Simulation summary

B1 ZnO, -0.75% biaxial strain in the (110) plane by PET-OMAD-S (machine-learned potential) -> volume 9.6 Å³/atom; vs expt.: unstrained ZnO (P63mc): volume = 11.90 Å³/atom (293 K, diffraction)
Y3PtGa3Si2 (P-62m) by DFT (PBEsol) -> bulk modulus 98 GPa
ScGeTe3 (P-31m), on the lattice of ScSiTe3 by GW (G0W0@r²SCAN) -> computed smallest direct gap 1.701 eV
CaZnGe (Cmcm) by HISS -> volume 21.9 Å³/atom